Computed values

Within PBE, the Hf5CN4 (110) surface (space group I4/m, No. 87) (15.3 Å film) is found to have an E_vac − EF of 2.67 eV.
Within r2SCAN+D3(BJ), the (110) surface of MgAg (space group Pm-3m) (11.4 Å film) is found to have an E_vac − EF of 4.08 eV.
the PtZrSi2 (010) surface (space group Pmc2_1, No. 26) (13.9 Å film) was studied in r²SCAN, where its E_vac − EF equals 3.00 eV.
Experimentally, SnSe (Pnma) has a work function of 3.9 eV. The (110) surface of rock-salt SnSe (space group Fm-3m) (6.3 Å film) was studied in rev-vdW-DF2 (remark: doubtful), where its E_vac − EF equals 4.38 eV.
A (010) thin film of NiCoFe (about 9 Å thick (on the ordered crystal's own axes)) was studied in PBE, where its E_vac − EF equals 4.64 eV.
A (100) thin film of ordered PtGe0.5Si0.5 (about 7 Å thick (on the ordered crystal's own axes)) was studied in PBE, where its E_vac − EF equals 4.79 eV.
Within PBE, the ordered Hf0.5Ti0.5Si (010) surface (space group P2_1/m, No. 11) (5.5 Å film) is found to have an E_vac − EF of 3.98 eV.
Within revPBE, the (010) surface plane of gold monoselenide (AuSe) (space group C2/m, No. 12) (7.5 Å film) is found to have an E_vac − EF of 4.61 eV.
Within LDA, the TaVO4 (100) surface (space group Cmmm, No. 65) (13.2 Å film) is found to have an E_vac − EF of 4.70 eV.
Within PBE+D3(BJ), a 2D form of Ge3S2Se3Te is found to have an E_vac − EF of 5.48 eV.
Within r2SCAN+D3(BJ), a 2D form of CuSnO2 (space group P4mm, No. 99) (2 layers) (remark: doubtful) is found to have an E_vac − EF of 5.16 eV.
When NiSi (Pnma) is measured, the work function is 4.82 eV. The (001) surface of MnP-type NiSi (space group Pnma) (13.8 Å film) was studied in PBE, where its E_vac − EF equals 4.33 eV.
Within PBE, the (101) surface plane of ditantalum silicide (Ta2Si) (space group I4/mcm, No. 140) (9.8 Å film) is found to have an E_vac − EF of 3.98 eV.
The (001) surface plane of tungsten digermanide (WGe2) (space group I4/mmm, No. 139) (16.6 Å film) was studied in MS2, where its E_vac − EF equals 4.66 eV.
the FeHfGe (10-10) surface (space group P-62m, No. 189) (11.2 Å film) was studied in PBEsol, where its E_vac − EF equals 4.05 eV.
Experimentally, C (graphene, P63/mmc) has a work function of 4.6 eV (monolayer). Within LDA, a 2D form of graphite (carbon) (space group P6_3/mmc, No. 194) (2 layers) is found to have an E_vac − EF of 4.52 eV.
the NbTa2C3 (10-10) surface (space group P-3m1, No. 164) (5.4 Å film) was studied in PBEsol, where its E_vac − EF equals 4.32 eV.
Within PBE+D3(BJ), a 2D form of vanadium(III) chloride (VCl3) (space group R-3, No. 148) (2 layers) is found to have an E_vac − EF of 5.84 eV.
A (311) thin film of rhodium (Rh) (about 11 Å thick, with Pt for the outermost Rh) was studied in RPBE, where its E_vac − EF equals 5.04 eV.
Within PBEsol, the NiIrRuSi6 (100) surface (space group Imm2, No. 44) (7.8 Å film) is found to have an E_vac − EF of 4.87 eV.
Within PBE+D3(BJ), a sheet of Hf3TaS3Se5 (space group Pm) (1 layer) is found to have an E_vac − EF of 5.08 eV.
Within PBEsol+U, the YGdGe2 (010) surface (space group Amm2, No. 38) (4.3 Å film) is found to have an E_vac − EF of 3.73 eV.
the Bi2ZnO6 (001) surface (space group P4_2/mnm, No. 136) (14.9 Å film) was studied in WC, where its E_vac − EF equals 6.59 eV.
The (010) surface of orthorhombic Cu2GeSe3 (space group Imm2) (11.9 Å film) was studied in PBEsol, where its E_vac − EF equals 4.86 eV.
the In2Zn (101) surface (space group I4/mcm, No. 140) (10.5 Å film) was studied in PBEsol, where its E_vac − EF equals 3.99 eV.
The (110) surface of CoCuAl2 (space group P4/mmm) (10.2 Å film) was studied in PBE, where its E_vac − EF equals 4.69 eV.
Within revPBE+D3(BJ), the InC (0001) surface (space group P6_3/mmc, No. 194) (5.0 Å film) is found to have an E_vac − EF of 4.31 eV.
Experiment gives the (110) surface of Nb (Im-3m) a work function of 4.63 eV ((110) face). Within PBE, the (110) surface of Nb (space group Im-3m) (4.7 Å film) is found to have an E_vac − EF of 4.42 eV.
A sheet of As4P3I3 (space group Cm) (1 layer) was studied in LDA (remark: doubtful), where its E_vac − EF equals 5.10 eV.
Within PBE, the MoFeAs2 (100) surface (space group Pmn2_1, No. 31) (5.0 Å film) is found to have an E_vac − EF of 4.87 eV.
A (001) thin film of AgCa (about 14 Å thick, with Zn for the outermost Ag) was studied in PBEsol, where its E_vac − EF equals 3.12 eV.
A 2D form of BiNaAsBr (space group R3m, No. 160) (3 layers) was studied in LDA (remark: doubtful), where its E_vac − EF equals 3.75 eV.